CHGNet 0.3.0 (machine-learned potential) gives Li2TaNbO6 (R3) a shear modulus (VRH average) of 20.08 GPa, a Hill-averaged Young's modulus of 55.12 GPa, a ν_VRH of 0.373, a longitudinal wave speed cL in a polycrystal of 4.249 km s⁻¹, a vt (polycrystal) of 1.914 km s⁻¹ and a Debye temperature from elastic constants of 283.7 K.
rVV10 gives PdSeS (P21/c) a unit-cell edge length a of 5.723 Å, a b of 5.823 Å and a unit cell dimension c of 7.690 Å.
PBEsol predicts that an atomically thin sheet of VSSe (P3m1) (2 layers) (remark: doubtful) has a vacuum work function of 4.99 eV.
SevenNet-l3i5 (machine-learned potential) gives Ru2ZnGe (P4/mmm) an elastic modulus C11 of 227.8 GPa, an elastic modulus C12 of 141.0 GPa, an elastic modulus C13 of 154.1 GPa, an elastic modulus C33 of 274.8 GPa and an elastic modulus C44 of -0.34 GPa.
r²SCAN gives the neutral point defect V_In (next to 10 In and 2 Sn) in In5Sn (R32) (under +2% of biaxial strain in the (0001) plane, 24-atom cell) a N(E) within ~0.4 eV of EF of 0.493 states/eV per atom.
PBE predicts that clinoenstatite-type magnesium metagermanate has a calculated band-gap energy of 2.51 eV. Experimentally, MgGeO3 (Pbca) has an optical gap of 5.68 eV (polycrystal, 295 K, diffuse reflectance).
PBE+D3(BJ) predicts that Bi2Sb2Se3Te3 (Cm) has a mean atomic volume of 29.8 Å^3/atom.
optB86b-vdW gives the (100) surface of SrPd2As2 (P4/nmm) (6.7 Å film) (remark: doubtful: it includes the strain energy of another functional's geometry) a surface energy σ of 1.01 J/m2.